First-principles data

Formula  Space group  System  Theory  Remark  Calculated smallest direct gap [eV]  expt.
rhombohedral ZnCd2MgSe4  R3m  constrained to the MgCd2ZnS4 lattice  HSE06  -  2.341  -
monoclinic Al2GaInO6  Cm  +0.75% (010) biaxial strain  PBEsol  -  2.702  -
trigonal InSc2Ga3N6  P3m1  -  HSE06  -  2.105  -
orthorhombic LuLaO3  -  -  PBE0@PBE  -  8.277  optical gap 5.6 eV (at an unstated temperature, on a single crystal)
cubic SrZrO3  Pm-3m  -  WC  -  3.589  -
monoclinic ordered PbSe0.5Te0.5  P21/m  -  HSE06  -  0.998  PbSe0.5Te0.5 (alloy, Fm-3m): band gap 0.3 eV (300 K, optical gap)
monoclinic NbTaLi2O6  C2  uniaxial strain ε = +1% along [010]  MS2  -  4.183  -
Sc2SeTe2  -  sheet, +2.4% uniaxial strain in its plane, at right angles to a shortest lattice vector, other dimensions held  HSE06  -  1.902  -
SnS  -  2D sheet, +3% in-plane biaxial strain  HSE06@PBE  -  1.903  -
monoclinic Mo4S3Se2Te3  Pm  +3% (001) biaxial strain  PBE+D3(BJ)  -  0.912  -
tetragonal B12PbSn  P4/mmm  P = 3 GPa  PBE  -  0.854  -
orthorhombic Ti2SrBaO6  Amm2  -  PBE  -  2.225  Ti2SrBaO6 (alloy, Pm-3m): smallest direct gap 3.96 eV (film, optical transmittance)
PtS  P42/mmc  -2% biaxial strain in the (001) plane  HSE06@PBE  -  1.575  unstrained PtS (tetragonal, B17, P42/mmc): optical gap 0.8 eV (polycrystal)
ScGe2SbSe5  P3m1  +3% uniaxial strain along [1-100]  HSE06  -  1.002  -
monoclinic ScLuSi2Se7  C2  P = 8 GPa  r2SCANh  -  2.006  -
calcite-type LuBO3  -  -2% (0001) biaxial strain  r2SCAN+D3(BJ)  -  5.975  -
tetragonal SnHfSr2O6  P4/mmm  P = 8 GPa  PBE  -  3.355  -
BiAgCl4  -  2D sheet  PBEsol  -  1.642  -
trigonal Cu2AuI3  P3m1  uniaxial strain ε = -2.4% along [11-20]  PBE+D4  -  0.441  -
rocksalt RbBr  Fm-3m  -  HSE06@PBE  -  5.450  band gap 7.4 eV (rocksalt)
rhombohedral CdPbS2  R-3m  -  WC  -  1.015  -
tetragonal ordered Ga0.875Al0.125N  P-4m2  -  HSE06@PBE  -  3.251  -
rhombohedral CdPbSe2  R3m  -  HSE06@PBE  -  2.192  -
monoclinic TaScSr2O6  C2/c  -  PBE0  -  5.828  -
monoclinic Sn2CdMgO4  Pm  -  mBJ  -  1.774  -
orthorhombic ordered AlP0.25As0.75  Amm2  +2.25% (001) biaxial strain  HSE06  -  1.905  -
cubic Hf2SrPbO6  Fm-3m  -  r²SCAN  -  3.685  -
β-InSe  P63/mmc  -  r2SCAN+D3(BJ)-ATM  -  0.877  band gap 1.34 eV (single crystal, 17 K, optical absorption edge)
monoclinic ScYSi2O7  C2  -  GW (G0W0 from PBE)  -  7.699  -
orthorhombic AlGaAsSb  Pmm2  uniaxial strain ε = -1.5% along [100]  PBEsol  doubtful: the gap is so narrow that the bands may be crossed or inverted  0.206  -
ordered WS1.5Se0.5  -  2D sheet  HSE06  -  2.188  -
monoclinic Cd3Se3O10  P21  -  WC  -  3.177  band gap 4.39 eV (298 K, UV-vis diffuse reflectance)